DFT results

GGA-PBEsol gives A15 SiTa3 a volume of 16.3 Å³ per atom.
MACE-MPA-0 (machine-learned potential) gives AgGaOS (R3m) a volume of 14.8 Å³ per atom.
GGA-PBEsol predicts that Mg2CdZnS4 (Cm) has a volume of 22.2 Å³ per atom.
GFN1-xTB (tight binding) predicts that BN (P-6m2) has a volume of 9.3 Å³ per atom. In the lab, BN (F-43m) shows a volume of 5.91 Å³/atom (diffraction).
GGA-PBEsol gives MnSe (Cmc21) a volume of 23.1 Å³ per atom. In the lab, MnSe (P63mc) shows a volume of 24.70 Å³/atom (diffraction).
GGA-PBE gives AgPb3 (I4/mmm) ((100)-plane biaxial strain: -1.5%) a volume of 28.5 Å³ per atom.
EAM (force field) gives Mo5Ta3 (Pmmm) a volume of 16.4 Å³ per atom.
GGA-PBEsol gives AlCu2GaO4 (P-3m1) ([0001] axis strained uniaxially by +2%) a volume of 10.5 Å³ per atom.
GGA-PBEsol gives KO6YZr2 (P4/mmm) a volume of 13.6 Å³ per atom.
GGA-PBE predicts that Al2CFeTa3 (Fd-3m) has a volume of 13.9 Å³ per atom.
RPBE predicts that 3C-CSi (F-43m) has a volume of 10.7 Å³ per atom. When CSi (F-43m) is measured, the volume is 10.35 Å³/atom (diffraction).
GGA-PBE predicts that MgTe5Zn4 (R3m) has a volume of 30.5 Å³ per atom.
GGA-PBE predicts that CaO6SrTi2 (P4/mmm) (under 2.5 GPa pressure) has a volume of 11.8 Å³ per atom.
GFN1-xTB (tight binding) gives CGe4Si4Sn (R3m) (under 4 GPa pressure) a volume of 20.1 Å³ per atom.
SevenNet-l3i5 (machine-learned potential) gives cubic RbPbBr3 (Pm-3m) a volume of 42.9 Å³ per atom.
PET-OMAD-S (machine-learned potential) predicts that HfN4Si2 (P2_1/m) has a volume of 12.2 Å³ per atom.